Calculated properties

LaAuSn (space group P6₃mc) (+2% biaxial strain in the (0001) plane) was studied in r2SCAN (remark: without LO-TO splitting), where its highest zone-center phonon frequency equals 144 cm-1.

ZnS (space group R3m) (+4.5% biaxial strain in the (0001) plane) was studied in r2SCAN (remark: without LO-TO splitting), where its highest zone-center phonon frequency equals 329 cm-1. Experiment gives unstrained ZnS (F-43m) a highest zone-centre phonon of 277 cm⁻¹ (Raman scattering at room temperature).

Within HSE06, KAg₃ZrSe₄ (space group P4̄3m) (-0.8% uniaxial strain along [110]) (remark: without LO-TO splitting) is found to have a highest zone-center phonon frequency of 284 cm-1.

K2LiScI2Br4 (space group I4/m) (+0.75% biaxial strain in the (110) plane) was studied in PBEsol (remark: without LO-TO splitting), where its highest zone-center phonon frequency equals 264 cm-1.

rhodium monoboride (space group P6₃/mmc) was studied in PBEsol (remark: without LO-TO splitting), where its highest zone-center phonon frequency equals 593 cm-1.

Within r2SCAN, Ge₄SnSSe₄ (space group R3m) (+1.5% uniaxial strain along [1-100]) (remark: without LO-TO splitting) is found to have a highest zone-center phonon frequency of 254 cm-1.

CuHg₂AlS₄ (space group I4̄2m) was studied in r2SCAN (remark: without LO-TO splitting), where its highest zone-center phonon frequency equals 412 cm-1.

AlSn3Cu2 (space group Fmm2) (-2.4% uniaxial strain along [010]) was studied in PBEsol (remark: without LO-TO splitting), where its highest zone-center phonon frequency equals 198 cm-1.

CdZn₂S₂Se (space group Imm2) was studied in r2SCAN (remark: without LO-TO splitting), where its highest zone-center phonon frequency equals 311 cm-1.

Al₃PSb₂ (space group P3m1) was studied in r2SCAN (remark: without LO-TO splitting), where its highest zone-center phonon frequency equals 433 cm-1.

Y₂AuO₂ (space group I4/mmm) was studied in MACE-MPA-0 (machine-learned potential) (remark: without LO-TO splitting), where its highest zone-center phonon frequency equals 473 cm-1.

Within HSE06, potassium hexachloroplumbate (space group P3̄m1) (remark: without LO-TO splitting) is found to have a highest zone-center phonon frequency of 284 cm-1.

Cd₅ZnSeS₃Te₂ (space group Cm) was studied in r2SCAN (remark: without LO-TO splitting), where its highest zone-center phonon frequency equals 290 cm-1.

Sc₂Co₃Ga (space group R3̄m) was studied in r2SCAN (remark: without LO-TO splitting), where its highest zone-center phonon frequency equals 342 cm-1.

Within PBEsol, MoNi2 (space group Immm) (on the lattice of MoPt2) (remark: without LO-TO splitting) is found to have a highest zone-center phonon frequency of 147 cm-1.

Within r2SCAN, Rb₂PdF₃Cl (space group Amm2) (remark: without LO-TO splitting) is found to have a highest zone-center phonon frequency of 507 cm-1.

Within HSE06, La₂PdCuGe₂ (space group P6̄m2) (at 1.5 GPa) (remark: without LO-TO splitting) is found to have a highest zone-center phonon frequency of 226 cm-1.

Within HSE06, Cu2IrAg (space group P4/mmm) (remark: without LO-TO splitting) is found to have a highest zone-center phonon frequency of 237 cm-1.

Sb3GaN2As2 (space group Cmm2) was studied in r2SCAN (remark: without LO-TO splitting), where its highest zone-center phonon frequency equals 550 cm-1.

beta-lead dioxide (space group P4₂/mnm) (+1.5% biaxial strain in the (110) plane) was studied in SG4 (remark: without LO-TO splitting), where its highest zone-center phonon frequency equals 591 cm-1. In experiments on unstrained PbO2 (P42/mnm), the highest zone-centre phonon is 653 cm⁻¹ (Raman).

Sr₂Ca₂SbBiO (space group I4mm) (+1% uniaxial strain along [001]) was studied in PBEsol (remark: without LO-TO splitting), where its highest zone-center phonon frequency equals 286 cm-1.

Within PET-MAD-S 1.6 (machine-learned potential), fluorite-type PtAl2 (space group Fm-3m) (remark: without LO-TO splitting) is found to have a highest zone-center phonon frequency of 285 cm-1.

Within r2SCAN, chalcopyrite AGSe (+1.6% uniaxial strain along [110]) (remark: without LO-TO splitting) is found to have a highest zone-center phonon frequency of 241 cm-1. Experiment gives unstrained AgGaSe2 (I-42d) a highest zone-centre phonon of 252.1 cm⁻¹ (polarised infrared spectroscopy).

NiSc (space group Cmcm) was studied in SevenNet-l3i5 (machine-learned potential) (remark: without LO-TO splitting), where its highest zone-center phonon frequency equals 201 cm-1.

barium metatantalate (space group P3̄1m) was studied in PBEsol (remark: without LO-TO splitting), where its highest zone-center phonon frequency equals 759 cm-1.

Within PET-MAD-S 1.6 (machine-learned potential), gold(III) phosphate (space group I4̄) (remark: without LO-TO splitting) is found to have a highest zone-center phonon frequency of 1000 cm-1.

Within HSE06, YZn₃Ru₂ (space group Cmmm) (remark: without LO-TO splitting) is found to have a highest zone-center phonon frequency of 271 cm-1.

rock-salt cadmium oxide (+2.4% biaxial strain in the (001) plane) was studied in PBEsol+D3(BJ) (remark: without LO-TO splitting), where its highest zone-center phonon frequency equals 337 cm-1. As measured, unstrained CdO (rocksalt, Fm-3m) has a highest zone-centre phonon of 262 cm⁻¹ (infrared measurements).

Within PET-MAD-S 1.6 (machine-learned potential), ordered Cd₀.₈₇₅Hg₀.₁₂₅Se (space group P3m1) (remark: without LO-TO splitting) is found to have a highest zone-center phonon frequency of 196 cm-1.

Within HSE06, LaYInCd (space group F4̄3m) (remark: without LO-TO splitting) is found to have a highest zone-center phonon frequency of 129 cm-1.

β-arsenic tritelluride (space group R3̄m) (+1.6% biaxial strain in the (0001) plane, other dimensions held) was studied in rVV10 (remark: without LO-TO splitting), where its highest zone-center phonon frequency equals 176 cm-1. When unstrained As2Te3 (R-3m) is measured, the highest zone-centre phonon is 198.3 cm⁻¹ (powder, 295 K, Raman scattering).

Within vdW-DF-C09, HfW₂S₆ (space group P3̄1m) (remark: without LO-TO splitting) is found to have a highest zone-center phonon frequency of 374 cm-1.